Calculated properties

Within PBEsol, SrCl4 (strontium chloride) (P-1) (remark: without LO-TO splitting) is found to have a highest Γ-point phonon frequency of 361 cm^-1. Within r2SCAN, Mg2TiO4 (magnesium titanium oxide) (C2/m) (remark: without LO-TO splitting) is found to have a highest Γ-point phonon frequency of 745 cm^-1. When Mg2TiO4 (alloy, Fd-3m) is measured, the highest zone-centre phonon is 728 cm⁻¹ (Raman spectroscopy). VSn2S2Se4 (P3m1) was studied in rVV10 (remark: without LO-TO splitting), where its highest Γ-point phonon frequency equals 303 cm^-1. Ge7C (Pmm2) was studied in SevenNet-0 (machine-learned potential) (remark: doubtful: it relaxed to a cell whose proportions differ from the given one's by over 8%; without LO-TO splitting), where its highest Γ-point phonon frequency equals 552 cm^-1. Within rVV10, SbTeS2 (P1) (lattice parameters set to AsTeS2 values) (remark: without LO-TO splitting) is found to have a highest Γ-point phonon frequency of 309 cm^-1. TaNb2Mo5 intermetallic (I4/mmm) was studied in PET-OMAD-S (machine-learned potential) (remark: without LO-TO splitting), where its highest Γ-point phonon frequency equals 241 cm^-1. Sc2SnSe (scandium tin selenide) (R-3m) (lattice parameters set to Sc2GeSe values) was studied in PBEsol (remark: without LO-TO splitting), where its highest Γ-point phonon frequency equals 290 cm^-1. Within PET-MAD-S 1.6 (machine-learned potential), Ca3Hf3Sb2P4 (P-1) (remark: without LO-TO splitting) is found to have a highest Γ-point phonon frequency of 327 cm^-1. ordered Hf0.5Zr0.5RuBi (P-4m2) was studied in r2SCAN (remark: without LO-TO splitting), where its highest Γ-point phonon frequency equals 190 cm^-1. Ti3TeO5 (P31m) was studied in GFN1-xTB (tight binding) (remark: doubtful: it relaxed to a cell whose proportions differ from the given one's by over 8%; without LO-TO splitting), where its highest Γ-point phonon frequency equals 532 cm^-1. Within PET-MAD-S 1.6 (machine-learned potential), Ni2PdS4 (Cmmm) (at 12 GPa) (remark: without LO-TO splitting) is found to have a highest Γ-point phonon frequency of 353 cm^-1. Rb3ClBr2 (P-3m1) was studied in PBEsol+SOC (remark: without LO-TO splitting), where its highest Γ-point phonon frequency equals 134 cm^-1. Sc3ZnAl2 intermetallic (P4/mmm) (ε_biax = +3% in the (110) plane, all other strains zero) was studied in r2SCAN (remark: without LO-TO splitting), where its highest Γ-point phonon frequency equals 267 cm^-1. Within PBEsol, Ca2PdInN (calcium palladium indium nitride) (P4/mmm) (remark: without LO-TO splitting) is found to have a highest Γ-point phonon frequency of 523 cm^-1. Within LDA, TiAuZnAl intermetallic (Pmmm) (remark: without LO-TO splitting) is found to have a highest Γ-point phonon frequency of 357 cm^-1. Within r2SCAN, Sc2NbZn intermetallic (P4/mmm) ((100) in-plane biaxial strain of -2.4%) (remark: without LO-TO splitting) is found to have a highest Γ-point phonon frequency of 240 cm^-1. MgZr3N4 (magnesium zirconium nitride) (I4/mmm) was studied in MACE-MPA-0 (machine-learned potential) (remark: without LO-TO splitting), where its highest Γ-point phonon frequency equals 450 cm^-1. 1T-PtTe2 (ε_biax = -2.4% in the (0001) plane, all other strains zero) was studied in rev-vdW-DF2 (remark: without LO-TO splitting), where its highest Γ-point phonon frequency equals 176 cm^-1. In2AlGaS4 (I-42m) was studied in PET-MAD-S 1.6 (machine-learned potential) (remark: without LO-TO splitting), where its highest Γ-point phonon frequency equals 473 cm^-1. Zr6PtCu intermetallic (Pm-3) was studied in PBEsol (remark: without LO-TO splitting), where its highest Γ-point phonon frequency equals 236 cm^-1. Within GFN1-xTB (tight binding), PbGe2Si5 (I-42m) (remark: without LO-TO splitting) is found to have a highest Γ-point phonon frequency of 428 cm^-1. In2AlP2As (P3m1) was studied in r2SCAN (remark: without LO-TO splitting), where its highest Γ-point phonon frequency equals 428 cm^-1. Ta2Ti3CN4 (P3m1) was studied in PBEsol (remark: without LO-TO splitting), where its highest Γ-point phonon frequency equals 645 cm^-1. Within HSEsol, TaNi2Si2 (tantalum nickel silicide) (I4/mmm) (remark: without LO-TO splitting) is found to have a highest Γ-point phonon frequency of 575 cm^-1. Within HSE06, rock-salt MgSe (-3% uniaxial deformation along [111]) (remark: without LO-TO splitting) is found to have a highest Γ-point phonon frequency of 192 cm^-1. TiSn2O6 (titanium tin oxide) (P-31m) (lattice parameters set to ZrSn2O6 values) was studied in PBEsol (remark: without LO-TO splitting), where its highest Γ-point phonon frequency equals 611 cm^-1. Within optB88-vdW, Sr2CN2F2 (P-3m1) (+0.5% uniaxial deformation along [1-100]) (remark: without LO-TO splitting) is found to have a highest Γ-point phonon frequency of 2069 cm^-1. Li6PO5F (F-43m) was studied in PBEsol (remark: without LO-TO splitting), where its highest Γ-point phonon frequency equals 1029 cm^-1. CaPtP (calcium platinum phosphide) (P6_3/mmc) was studied in HSE06 (remark: without LO-TO splitting), where its highest Γ-point phonon frequency equals 343 cm^-1. Ta2MoIr intermetallic (P4/mmm) was studied in PET-OMat-S (machine-learned potential) (remark: without LO-TO splitting), where its highest Γ-point phonon frequency equals 233 cm^-1. Ag2CdI4 (silver cadmium iodide) (I-42m) ((100) in-plane biaxial strain of -1.2%) was studied in GFN1-xTB (tight binding) (remark: without LO-TO splitting), where its highest Γ-point phonon frequency equals 157 cm^-1. ordered AgBa0.5Sr0.5Sb (P-4m2) was studied in SevenNet-l3i5 (machine-learned potential) (remark: without LO-TO splitting), where its highest Γ-point phonon frequency equals 140 cm^-1.